{"compound": "211 MAX phase vanadium aluminum carbide", "method": "vdW-DF3-opt2", "bulk modulus [GPa]": 179, "lab value": "bulk modulus = 152 GPa (polycrystal, ultrasonic speeds of sound)"}
{"compound": "kagome-staircase nickel orthovanadate", "method": "r2SCAN0", "volume [Å³/atom]": 11, "lab value": "volume = 10.74 Å³/atom (diffraction)"}
{"compound": "Al₃F₁₄Na₅", "space_group": "No. 128", "method": "PET-OMATPES (a learned potential that was trained on r2SCAN), at its own relaxed structure and not DFT's", "formation energy [eV/atom]": -3.5, "lab value": "formation enthalpy = -7580 kJ/mol (298 K, thermochemical tables)"}
{"compound": "zircon-type dysprosium vanadate", "method": "r2SCANh", "volume [Å³/atom]": 13, "lab value": "volume = 13.34 Å³/atom (diffraction)"}